With DFT-LDA, we obtain for Mo4S5Se3 in P3m1 (remark: doubtful: the gap is so narrow that the bands may be crossed or inverted) a calculated direct gap Eg,dir of 0.656 eV.
Experiment gives BaS (Fm-3m) a smallest direct gap of 3.94 eV (NaCl type, single crystal, 2 K, direct gap at X point). Calculations on rock-salt BaS in Fm-3m with AM05 yield a calculated direct gap Eg,dir of 2.433 eV.
With DFT (PBE), we obtain for ScGa3O6 in Cm (-2.4% isotropic strain within the (001) plane) a calculated direct gap Eg,dir of 2.701 eV.
Calculations on beta-Pb3P2O8 (+3% isotropic strain within the (11-20) plane) with HSE06@PBE yield a calculated direct gap Eg,dir of 4.685 eV.
As measured, unstrained MoWS4 (alloy, P63/mmc) has a smallest direct gap of 1.92 eV (80 K, reflectance). With GFN1-xTB (tight binding), we obtain for MoWS4 in P-6m2 (+1.5% isotropic strain within the (0001) plane) (remark: doubtful: it relaxed to a cell whose proportions differ from the given one's by over 8%) a calculated direct gap Eg,dir of 0.961 eV.
With revPBE, we obtain for an ultrathin sheet of Sb2SeTe2 (biaxially strained in plane by +0.5%) a calculated direct gap Eg,dir of 0.891 eV.
With DFT (PBEsol), we obtain for Sn2ScKO6 in P4/mmm (at the lattice parameters of KYSn2O6) a calculated direct gap Eg,dir of 2.038 eV.
With DFT-LDA, we obtain for B2NP in P-6m2 a calculated direct gap Eg,dir of 0.568 eV.
Calculations on Cd2SSe in P3m1 (uniaxial [0001] strain of +3%, laterally clamped) with DFT (PBE) yield a calculated direct gap Eg,dir of 0.541 eV.
Calculations on Zn3S2Se in I-4m2 with HSE06@PBE yield a calculated direct gap Eg,dir of 2.932 eV.
Calculations on HfMg2SiO6 in R3 (uniaxial [0001] strain of +2.4%, laterally clamped) with DFT (PBEsol) yield a calculated direct gap Eg,dir of 4.678 eV.
With GW (G₀W₀@PBE), we obtain for Ga2Al2P3As in Pm (under 2 GPa pressure) a calculated direct gap Eg,dir of 2.144 eV.